- full-Heusler Co2VGa: GGA-PBE local spin moment on Co 0.95 μB
- cubic Sc2O3: SCAN mean atomic volume 11.8 Å³ per atom; vs expt.: volume = 11.89 Å³/atom (296 K, diffraction)
- pyrite-type PtAs2: rVV10 lattice parameter a 6.139 Å; vs expt.: a = 5.967 Å (pyrite type, X-ray diffraction)
- Na2SO3 [P-3, no. 147]: r2SCAN meta-GGA mean atomic volume 12.9 Å³ per atom; vs expt.: volume = 13.10 Å³/atom (diffraction)
- matlockite-type BaClF [P4/nmm]: rVV10 bulk modulus B_0 49 GPa; vs expt.: bulk modulus = 62 GPa
- 9R-BaRuO3 [R-3m, no. 166]: GGA-PBEsol total magnetic moment per atom 0.00 μB/atom; vs expt.: BaRuO3 (3C cubic perovskite, Pm-3m): saturation moment per atom = 0.16 μB
- BiSeI [Pnma, no. 62]: revTPSS calculated VBM–CBM gap 1.60 eV; vs expt.: band gap = 1.3 eV (experimental value quoted from Springer Materials)
- Rh: vdW-DF-cx longitudinal sound velocity 6.42 km/s, speed of sound (shear) 3.68 km/s, T_D 507 K; vs expt.: longitudinal speed of sound = 6190 m/s, transverse speed of sound = 3470 m/s, Debye temperature = 512 K (compiled low-temperature limit)
- zircon-type HoVO4: vdW-DF2 C33 281 GPa, C44 45.4 GPa, C66 19.5 GPa; vs expt.: C33 = 310.5 GPa, C44 = 48.5 GPa, C66 = 16.1 GPa
- B2 TlCl, geometry: r2SCAN-rVV10: r²SCAN+rVV10 with independent particles and r²SCAN+rVV10's gap, at long wavelengths refr. index 2.34, optical anisotropy Δn 0.000; vs expt.: refractive index = 2.247 (at 589 nm)
- orthorhombic IrSi: HSE06+D3 calculated VBM–CBM gap 0.00 eV
- GdAg2 [I4/mmm, no. 139]: BEEF-vdW lattice parameter a 3.827 Å, c 9.529 Å; vs expt.: a = 3.743, c = 9.352 Å (diffraction)
- K2Ce(PO4)2 [I4_1/amd, no. 141]: r²SCAN+D3 mean atomic volume 15.9 Å³ per atom; vs expt.: volume = 15.86 Å³/atom (diffraction)
- Ba2TiGe2O8 [Cmm2]: HSEsol ΔH_f -2.64 eV atom⁻¹
- orthoferrite SmFeO3: GGA-PBEsol mean atomic volume 11.4 Å³ per atom; vs expt.: volume = 11.64 Å³/atom (296 K, diffraction)
- zircon-type LuVO4 [I41/amd]: HSE06+D3 ΔH_f -3.09 eV atom⁻¹
- clinopyroxene LiCrGe2O6 [P2_1/c, no. 14]: r2SCAN meta-GGA aggregate shear modulus 64.2 GPa, E_iso 161 GPa, aggregate Poisson's ratio 0.257, C11 204 GPa, C12 85.5 GPa, C13 69.8 GPa
- SrGa2O4 [P2_1/c, no. 14]: GGA-PBEsol lattice parameter a 8.351 Å, b-axis lattice constant 8.969 Å, c 10.675 Å, ∠(a, c) 94.00 deg
- rhombohedral LiNbO3 [R3c, no. 161]: BEEF-vdW bulk modulus B_0 102 GPa; vs expt.: bulk modulus = 112 GPa
- Eu2O2(SO4) [C2/c, no. 15]: vdW-DF2 local spin moment on Eu 6.08 μB, local spin moment on O 0.25 μB
- orthorhombic Ni2Si: vdW-DF3-opt2 C33 335 GPa, C44 51.9 GPa, C66 65.5 GPa
- K2Mo3O10 [C2/c, no. 15]: revPBE (remark: it relaxed far from the starting structure) static k value 12.3; vs expt.: static permittivity = 5.6 (ceramic, microwave frequency, sintered at 520 °C)
- Er2CdS4 [Fd-3m, no. 227]: BEEF-vdW mean atomic volume 25.5 Å³ per atom; vs expt.: volume = 24.42 Å³/atom (diffraction)
- WOF4 [P-1]: HSE06+D3 (remark: D3 may have made this false) calculated VBM–CBM gap 6.41 eV
- CsCeCdSe3 [Cmcm, no. 63]: rev-vdW-DF2 mean atomic volume 32.8 Å³ per atom; vs expt.: volume = 32.91 Å³/atom (153 K, diffraction)
- rocksalt PbSe: DFT-LDA C33 151 GPa, C44 16.2 GPa, C66 16.2 GPa; vs expt.: C44 = 15.9 GPa (rock salt, 298 K)
- stibnite Sb2S3: AM05, Reuss's bound, as under hydrostatic pressure bulk modulus B_0 15 GPa; vs expt.: bulk modulus = 27.2 GPa (300 K, synchrotron powder XRD)
- Pb4Ga4GeS12 [P-42_1c, no. 114]: rev-vdW-DF2 calculated direct gap E_g^dir 2.26 eV; vs expt.: band gap = 2.35 eV (optical spectrum)
- Ta4AlC3 [P6_3/mmc, no. 194]: vdW-DF-cx aggregate shear modulus 155 GPa, E_iso 386 GPa, aggregate Poisson's ratio 0.242, C11 472 GPa, C12 139 GPa, C13 149 GPa; vs expt.: shear modulus = 132 GPa, Young's modulus = 324 GPa (β, 413 MAX phase), Poisson's ratio = 0.23 (β)
- Ti5Ge3 [P63/mcm]: vdW-DF-cx local spin moment on Ti 0.00 μB
- Er3Al5O12 [Ia-3d, no. 230]: DFT-LDA (remark: 4f levels left out) calculated direct gap E_g^dir 4.64 eV
- GdPdBi [F-43m, no. 216]: HSEsol bulk modulus B_0 92 GPa